DFT results

Formula & Symmetry & Case & Theory & Remark & Result & expt. \\
\hline
tetragonal NdFe2Si2(101) & I4/mmm, #139 & t_film = 3.7 Å & DFT-PBEsol & - & mean density of states in a window of roughly ±0.2 eV centred on E_F 1.903 states/eV per atom; largest atomic spin magnetic moment 3.013 μ_B & - \\
hexagonal Ru6Ge2Si & P-62m, #189 & - & PET-OMat-S (machine-learned potential) & - & average volume per atom 13.8 Å3/atom & - \\
tetragonal Ti5WMn4 & P4/mmm, #123 & - & DFT (r2SCAN) & - & bulk modulus B 194 GPa & - \\
monoclinic Mn3Co2Pt2Ni5 & Pm, #6 & neutral cobalt antisite on the manganese site (next to 4 Co, 4 Ni and 4 Pt), pure-element reservoirs, 24-atom supercell & r2SCAN+rVV10 & doubtful: it includes the strain energy of another functional's geometry & formation energy E_f 0.78 eV & - \\
BaSbGaS4 & P21/m & neutral S vacancy (site 3 of 3), 28-atom cell, from the pure elements & MACE-MPA-0+D3(BJ) (machine-learned potential) & - & formation energy E_f 2.01 eV & - \\
tetragonal digallium pentatelluride (Ga2Te5) & I4/m, #87 & (101) face, t_film = 20.6 Å & DFT-PBEsol & - & theoretical band gap 0.81 eV & Ga2Te5 (I4/m): smallest direct gap 1.36 eV (film, optical absorption corrected for scattering) \\
monoclinic Sn2S2SeTe & Pm, #6 & - & r2SCAN+D3(BJ) & - & average volume per atom 26.2 Å3/atom & - \\
Al2Cu & - & (010) slab, approximately 8 Å thick, {110} in cubic notation & rev-vdW-DF2 & doubtful & mean density of states in a window of roughly ±0.2 eV centred on E_F 0.297 states/eV per atom & - \\
monoclinic Ti3Al7(110) & C2/m, #12 & t_film = 11.2 Å & DFT-PBEsol & - & surface energy 1.89 J/m^2 & - \\
SrAgTeF & P4/nmm & (100) surface, 8.6 Å film & HISS & doubtful: it includes the strain energy of another functional's geometry & surface energy 0.53 J/m^2 & - \\
tetragonal silica (SiO2) & I-42d, #122 & iron substituting for silicon, dopant: Fe, 12.5% & DFT (r2SCAN) & - & a 5.021 Å; lattice constant c 7.150 Å; doped-site bond distance d_avg, averaged over the 4 nearest neighbours 1.763 Å; relative change in volume per atom 0.740 % & - \\
orthorhombic lead dioxide (PbO2) & Pnma, #62 & sulfur substituting for oxygen (4-fold site), dopant: S, 12.5% & hybrid DFT (HSE06) & doubtful: the average over energy may be far from the value at the Fermi level itself, and can even change the other way & mean density of states in a window of roughly ±0.4 eV centred on E_F 0.060 states/eV per atom & - \\
hexagonal Y3Pd2Ga3Ge & P-62m, #189 & - & hybrid DFT (HSE06) & doubtful: it includes the strain energy of another functional's geometry & formation energy -0.91 eV atom⁻¹ & - \\
rhombohedral Sc4AgCu2Zn & R-3m, #166 & cadmium substituting for copper, 1-in-8 replacement & DFT (r2SCAN) & - & substitution energy -0.07 eV & - \\
hexagonal ScCu3Ga2(10-10) & P6_3/mmc, #194 & t_film = 7.2 Å & HISS & doubtful: it includes the strain energy of another functional's geometry & surface energy 1.55 J/m^2 & - \\
orthorhombic Zr6Ru5Pd(001) & Immm, #71 & t_film = 13.8 Å & DFT-PBEsol & - & electron work function 4.15 eV & - \\